Calculated properties

When LiCuMnGeO<sub>4</sub> (C2) is calculated with a learned potential, on a structure that the potential relaxed and DFT didn't, the volume after relaxation with a machine-learning interatomic potential instead of DFT is 11.60 A^3/atom, the MLFF formation energy E<sub>form</sub> of the MLFF-optimised structure without DFT re-optimisation is -1.818 eV atom⁻¹ and the MLIP energy above competing phases (MLIP-relaxed structure, no DFT relaxation) is 54 meV/atom.
We ran a learned potential, on a structure that the potential relaxed and DFT didn't on Hf<sub>2</sub>W<sub>5</sub>Zn intermetallic (P4/mmm) and found that its volume after relaxation with a machine-learning interatomic potential instead of DFT is 16.97 A^3/atom, its MLFF formation energy E<sub>form</sub> of the MLFF-optimised structure without DFT re-optimisation is -0.047 eV atom⁻¹ and its MLIP energy above competing phases (MLIP-relaxed structure, no DFT relaxation) is 77 meV/atom.
When LaYC2 (Cm) is calculated with a learned potential, on a structure that the potential relaxed and DFT didn't, the volume after relaxation with a machine-learning interatomic potential instead of DFT is 21.32 A^3/atom, the MLFF formation energy E<sub>form</sub> of the MLFF-optimised structure without DFT re-optimisation is -0.281 eV atom⁻¹ and the MLIP energy above competing phases (MLIP-relaxed structure, no DFT relaxation) is 82 meV/atom.
We ran a learned potential, on a structure that the potential relaxed and DFT didn't on titanium(II) telluride (TiTe) (I4<sub>1</sub>md) and found that its volume after relaxation with a machine-learning interatomic potential instead of DFT is 21.00 A^3/atom, its MLFF formation energy E<sub>form</sub> of the MLFF-optimised structure without DFT re-optimisation is -0.730 eV atom⁻¹ and its MLIP energy above competing phases (MLIP-relaxed structure, no DFT relaxation) is 64 meV/atom. When TiTe (P63/mmc) is measured, the volume is 20.34 Å³/atom (diffraction).
When antimony dioxide (SbO<sub>2</sub>) (Cc) is calculated with a learned potential, on a structure that the potential relaxed and DFT didn't, the volume after relaxation with a machine-learning interatomic potential instead of DFT is 17.27 A^3/atom, the MLFF formation energy E<sub>form</sub> of the MLFF-optimised structure without DFT re-optimisation is -1.380 eV atom⁻¹ and the MLIP energy above competing phases (MLIP-relaxed structure, no DFT relaxation) is 220 meV/atom. Experiment gives Sb2O4 (phase not stated) a formation enthalpy of -907.5 kJ/mol (298 K). Experiment gives SbO2 (Pna21) a volume of 12.90 Å³/atom (diffraction).
We ran a learned potential, on a structure that the potential relaxed and DFT didn't on the ruthenium silicide Ru<sub>2</sub>Si (I4/mmm) and found that its volume after relaxation with a machine-learning interatomic potential instead of DFT is 12.77 A^3/atom, its MLFF formation energy E<sub>form</sub> of the MLFF-optimised structure without DFT re-optimisation is -0.355 eV atom⁻¹ and its MLIP energy above competing phases (MLIP-relaxed structure, no DFT relaxation) is 82 meV/atom.
We ran a learned potential, on a structure that the potential relaxed and DFT didn't on In<sub>2</sub>SiTe<sub>5</sub> (P-1) and found that its volume after relaxation with a machine-learning interatomic potential instead of DFT is 32.39 A^3/atom, its MLFF formation energy E<sub>form</sub> of the MLFF-optimised structure without DFT re-optimisation is -0.262 eV atom⁻¹ and its MLIP energy above competing phases (MLIP-relaxed structure, no DFT relaxation) is 46 meV/atom.
We ran a learned potential, on a structure that the potential relaxed and DFT didn't on NiH<sub>10</sub>CO<sub>8</sub> (P1) and found that its volume after relaxation with a machine-learning interatomic potential instead of DFT is 8.40 A^3/atom, its MLFF formation energy E<sub>form</sub> of the MLFF-optimised structure without DFT re-optimisation is -1.173 eV atom⁻¹ and its MLIP energy above competing phases (MLIP-relaxed structure, no DFT relaxation) is 47 meV/atom.
When Ti8Ta18Mn (Im-3m) is calculated with a learned potential, on a structure that the potential relaxed and DFT didn't, the volume after relaxation with a machine-learning interatomic potential instead of DFT is 17.54 A^3/atom, the MLFF formation energy E<sub>form</sub> of the MLFF-optimised structure without DFT re-optimisation is 0.061 eV atom⁻¹ and the MLIP energy above competing phases (MLIP-relaxed structure, no DFT relaxation) is 76 meV/atom.
We ran a learned potential, on a structure that the potential relaxed and DFT didn't on AgFeSeO4 (R-3) and found that its volume after relaxation with a machine-learning interatomic potential instead of DFT is 13.44 A^3/atom, its MLFF formation energy E<sub>form</sub> of the MLFF-optimised structure without DFT re-optimisation is -0.920 eV atom⁻¹ and its MLIP energy above competing phases (MLIP-relaxed structure, no DFT relaxation) is 174 meV/atom.
We ran a learned potential, on a structure that the potential relaxed and DFT didn't on the cesium aluminum chloride CsAlCl<sub>3</sub> (R-3m) and found that its volume after relaxation with a machine-learning interatomic potential instead of DFT is 34.15 A^3/atom, its MLFF formation energy E<sub>form</sub> of the MLFF-optimised structure without DFT re-optimisation is -1.958 eV atom⁻¹ and its MLIP energy above competing phases (MLIP-relaxed structure, no DFT relaxation) is 57 meV/atom.
We ran a learned potential, on a structure that the potential relaxed and DFT didn't on GaHfSbO<sub>6</sub> (Pna2<sub>1</sub>) and found that its volume after relaxation with a machine-learning interatomic potential instead of DFT is 11.11 A^3/atom, its MLFF formation energy E<sub>form</sub> of the MLFF-optimised structure without DFT re-optimisation is -2.302 eV atom⁻¹ and its MLIP energy above competing phases (MLIP-relaxed structure, no DFT relaxation) is 293 meV/atom.
When the scandium iron silicide Sc<sub>4</sub>FeSi (I422) is calculated with a learned potential, on a structure that the potential relaxed and DFT didn't, the volume after relaxation with a machine-learning interatomic potential instead of DFT is 19.63 A^3/atom, the MLFF formation energy E<sub>form</sub> of the MLFF-optimised structure without DFT re-optimisation is -0.317 eV atom⁻¹ and the MLIP energy above competing phases (MLIP-relaxed structure, no DFT relaxation) is 83 meV/atom.
We ran a learned potential, on a structure that the potential relaxed and DFT didn't on scandium monosilicide (ScSi) (P4/mbm) and found that its volume after relaxation with a machine-learning interatomic potential instead of DFT is 22.05 A^3/atom, its MLFF formation energy E<sub>form</sub> of the MLFF-optimised structure without DFT re-optimisation is -0.363 eV atom⁻¹ and its MLIP energy above competing phases (MLIP-relaxed structure, no DFT relaxation) is 459 meV/atom.
When YMn₂SnSi (I4mm) is calculated with a learned potential, on a structure that the potential relaxed and DFT didn't, the volume after relaxation with a machine-learning interatomic potential instead of DFT is 18.28 A^3/atom, the MLFF formation energy E<sub>form</sub> of the MLFF-optimised structure without DFT re-optimisation is -0.433 eV atom⁻¹ and the MLIP energy above competing phases (MLIP-relaxed structure, no DFT relaxation) is 108 meV/atom.
When the manganese titanium nitride MnTi<sub>4</sub>N<sub>3</sub> (P6<sub>3</sub>/mmc) is calculated with a learned potential, on a structure that the potential relaxed and DFT didn't, the volume after relaxation with a machine-learning interatomic potential instead of DFT is 11.22 A^3/atom, the MLFF formation energy E<sub>form</sub> of the MLFF-optimised structure without DFT re-optimisation is -1.362 eV atom⁻¹ and the MLIP energy above competing phases (MLIP-relaxed structure, no DFT relaxation) is 78 meV/atom.
When Ti2NiB3 (Cmcm) is calculated with a learned potential, on a structure that the potential relaxed and DFT didn't, the volume after relaxation with a machine-learning interatomic potential instead of DFT is 9.44 A^3/atom, the MLFF formation energy E<sub>form</sub> of the MLFF-optimised structure without DFT re-optimisation is -0.860 eV atom⁻¹ and the MLIP energy above competing phases (MLIP-relaxed structure, no DFT relaxation) is 31 meV/atom.
When the zirconium tungsten oxide ZrW<sub>2</sub>O<sub>7</sub> (P2<sub>1</sub>) is calculated with a learned potential, on a structure that the potential relaxed and DFT didn't, the volume after relaxation with a machine-learning interatomic potential instead of DFT is 11.80 A^3/atom, the MLFF formation energy E<sub>form</sub> of the MLFF-optimised structure without DFT re-optimisation is -2.604 eV atom⁻¹ and the MLIP energy above competing phases (MLIP-relaxed structure, no DFT relaxation) is 46 meV/atom.
We ran a learned potential, on a structure that the potential relaxed and DFT didn't on HB<sub>3</sub>O<sub>5</sub> (P2<sub>1</sub>) and found that its volume after relaxation with a machine-learning interatomic potential instead of DFT is 6.81 A^3/atom, its MLFF formation energy E<sub>form</sub> of the MLFF-optimised structure without DFT re-optimisation is -2.373 eV atom⁻¹ and its MLIP energy above competing phases (MLIP-relaxed structure, no DFT relaxation) is 62 meV/atom.
We ran a learned potential, on a structure that the potential relaxed and DFT didn't on the ruthenium phosphide Ru<sub>3</sub>P<sub>4</sub> (C2/m) and found that its volume after relaxation with a machine-learning interatomic potential instead of DFT is 14.38 A^3/atom, its MLFF formation energy E<sub>form</sub> of the MLFF-optimised structure without DFT re-optimisation is -0.340 eV atom⁻¹ and its MLIP energy above competing phases (MLIP-relaxed structure, no DFT relaxation) is 296 meV/atom.
We ran a learned potential, on a structure that the potential relaxed and DFT didn't on MgFe2PdCuAl3 (P4mm) and found that its volume after relaxation with a machine-learning interatomic potential instead of DFT is 13.07 A^3/atom, its MLFF formation energy E<sub>form</sub> of the MLFF-optimised structure without DFT re-optimisation is -0.382 eV atom⁻¹ and its MLIP energy above competing phases (MLIP-relaxed structure, no DFT relaxation) is 33 meV/atom.
When the strontium tantalum hydride SrTa<sub>2</sub>H<sub>7</sub> (I4<sub>1</sub>md) is calculated with a learned potential, on a structure that the potential relaxed and DFT didn't, the volume after relaxation with a machine-learning interatomic potential instead of DFT is 8.89 A^3/atom, the MLFF formation energy E<sub>form</sub> of the MLFF-optimised structure without DFT re-optimisation is -0.289 eV atom⁻¹ and the MLIP energy above competing phases (MLIP-relaxed structure, no DFT relaxation) is 35 meV/atom.
We ran a learned potential, on a structure that the potential relaxed and DFT didn't on Sc3B4C (Pmm2) and found that its volume after relaxation with a machine-learning interatomic potential instead of DFT is 10.86 A^3/atom, its MLFF formation energy E<sub>form</sub> of the MLFF-optimised structure without DFT re-optimisation is -0.738 eV atom⁻¹ and its MLIP energy above competing phases (MLIP-relaxed structure, no DFT relaxation) is 83 meV/atom.
We ran a learned potential, on a structure that the potential relaxed and DFT didn't on Zr<sub>2</sub>FeAl intermetallic (Cmcm) and found that its volume after relaxation with a machine-learning interatomic potential instead of DFT is 17.87 A^3/atom, its MLFF formation energy E<sub>form</sub> of the MLFF-optimised structure without DFT re-optimisation is -0.132 eV atom⁻¹ and its MLIP energy above competing phases (MLIP-relaxed structure, no DFT relaxation) is 235 meV/atom.
When B<sub>6</sub>Se (R-3m) is calculated with a learned potential, on a structure that the potential relaxed and DFT didn't, the volume after relaxation with a machine-learning interatomic potential instead of DFT is 9.40 A^3/atom, the MLFF formation energy E<sub>form</sub> of the MLFF-optimised structure without DFT re-optimisation is -0.117 eV atom⁻¹ and the MLIP energy above competing phases (MLIP-relaxed structure, no DFT relaxation) is -8 meV/atom.
We ran a learned potential, on a structure that the potential relaxed and DFT didn't on BaB<sub>2</sub>C<sub>4</sub> (Amm2) and found that its volume after relaxation with a machine-learning interatomic potential instead of DFT is 13.25 A^3/atom, its MLFF formation energy E<sub>form</sub> of the MLFF-optimised structure without DFT re-optimisation is -0.293 eV atom⁻¹ and its MLIP energy above competing phases (MLIP-relaxed structure, no DFT relaxation) is 16 meV/atom.
When the potassium iron aluminum oxide K<sub>4</sub>Fe<sub>3</sub>AlO<sub>8</sub> (Cc) is calculated with a learned potential, on a structure that the potential relaxed and DFT didn't, the volume after relaxation with a machine-learning interatomic potential instead of DFT is 14.74 A^3/atom, the MLFF formation energy E<sub>form</sub> of the MLFF-optimised structure without DFT re-optimisation is -2.065 eV atom⁻¹ and the MLIP energy above competing phases (MLIP-relaxed structure, no DFT relaxation) is 32 meV/atom.
We ran a learned potential, on a structure that the potential relaxed and DFT didn't on the calcium palladium oxide CaPdO<sub>2</sub> (Cmcm) and found that its volume after relaxation with a machine-learning interatomic potential instead of DFT is 14.15 A^3/atom, its MLFF formation energy E<sub>form</sub> of the MLFF-optimised structure without DFT re-optimisation is -1.924 eV atom⁻¹ and its MLIP energy above competing phases (MLIP-relaxed structure, no DFT relaxation) is 77 meV/atom.
We ran a learned potential, on a structure that the potential relaxed and DFT didn't on Co2Pd5SnS2 (I4/mmm) and found that its volume after relaxation with a machine-learning interatomic potential instead of DFT is 14.40 A^3/atom, its MLFF formation energy E<sub>form</sub> of the MLFF-optimised structure without DFT re-optimisation is -0.351 eV atom⁻¹ and its MLIP energy above competing phases (MLIP-relaxed structure, no DFT relaxation) is 113 meV/atom.
We ran a learned potential, on a structure that the potential relaxed and DFT didn't on FeRh4Al2B (Amm2) and found that its volume after relaxation with a machine-learning interatomic potential instead of DFT is 12.41 A^3/atom, its MLFF formation energy E<sub>form</sub> of the MLFF-optimised structure without DFT re-optimisation is -0.632 eV atom⁻¹ and its MLIP energy above competing phases (MLIP-relaxed structure, no DFT relaxation) is 77 meV/atom.
When trizinc diarsenide (Zn<sub>3</sub>As<sub>2</sub>) (I-42d) is calculated with a learned potential, on a structure that the potential relaxed and DFT didn't, the volume after relaxation with a machine-learning interatomic potential instead of DFT is 20.06 A^3/atom, the MLFF formation energy E<sub>form</sub> of the MLFF-optimised structure without DFT re-optimisation is -0.175 eV atom⁻¹ and the MLIP energy above competing phases (MLIP-relaxed structure, no DFT relaxation) is 44 meV/atom. Measurements on Zn3As2 (Pn-3m) find a volume of 19.61 Å³/atom (diffraction). Measurements on Zn3As2 (phase not stated) find a formation enthalpy of -32 kcal/mol, or -0.278 eV/atom (298 K).
We ran a learned potential, on a structure that the potential relaxed and DFT didn't on LaY<sub>2</sub>PdAl<sub>3</sub>Si<sub>2</sub> (Amm2) and found that its volume after relaxation with a machine-learning interatomic potential instead of DFT is 20.00 A^3/atom, its MLFF formation energy E<sub>form</sub> of the MLFF-optimised structure without DFT re-optimisation is -0.814 eV atom⁻¹ and its MLIP energy above competing phases (MLIP-relaxed structure, no DFT relaxation) is 18 meV/atom.